DFT results

## ordered Mg0.75Zn0.25Se in Pmn2_1, No. 31
r2SCAN results
formation enthalpy: -1.3 eV per atom

## AlCr3C2 in P-6m2, No. 187
r2SCAN results
computed band gap: 0.0 eV

## ZrTe4 in I41/a, (101) surface
r2SCAN results
surface energy per unit area: 0.2 J/m²

## SnLi2I6 in P-31c, No. 163
r2SCAN+rVV10 results
B0: 19 GPa

## AgZnGaSe3 in Cm
r2SCAN+rVV10 results
ΔE for the lowest-energy site swap of two unlike atoms: 0.16 eV

## TiZr7Fe8Ca12Si4O48 in P-1, No. 2, gap: own, wavelength: 589, thickness: 500
r2SCAN+U results
computed energy of the absorption threshold above the fundamental gap: 0.10 eV
computed Kane energy at the minimum direct band gap: 0.02 eV
optical constant n at 589 nm: 2.09
birefringence at 589 nm: 0.023

## ZnCu2SiSe4 in Pmn2_1, No. 31, neutral missing Se atom (v_Se)
HSE06 results
ΔM_tot per vacancy: 0.00 Bohr magnetons

## YSc5N6 in C2/m, (10-1) surface
r2SCAN results
surface energy per unit area: 1.3 J/m²

## Au5Pd5Er2 in C2/m, No. 12
r2SCAN results
shear modulus of elasticity: 42 GPa
Young's modulus (Y): 115 GPa

## CuCa in Cmcm, No. 63
r2SCAN results
computed band gap: 0.0 eV

## Sr2ZnTeO6 in C2/m
r2SCAN results
computed direct gap Eg^dir: 2.42 eV
computed band-gap energy (incl. SOC): 2.42 eV
measured: band gap 4.14 eV (powder, 298 K, diffuse reflectance)

## SnBi4Te7 in P-3m1, No. 164
HSE06+D3 results
net spin moment: 0.0 Bohr magnetons per atom

## Hg2GeSe4 in I-4, No. 82
r2SCAN results
formation enthalpy: -0.3 eV per atom

## PdZr3C in Cmcm, No. 63
r2SCAN results
formation enthalpy: -0.7 eV per atom

## LaPd2Zn2 in I4/mmm
r2SCAN results
B0: 97 GPa

## SrCu5Ga7 in Imm2
r2SCAN results
formation enthalpy: -0.2 eV per atom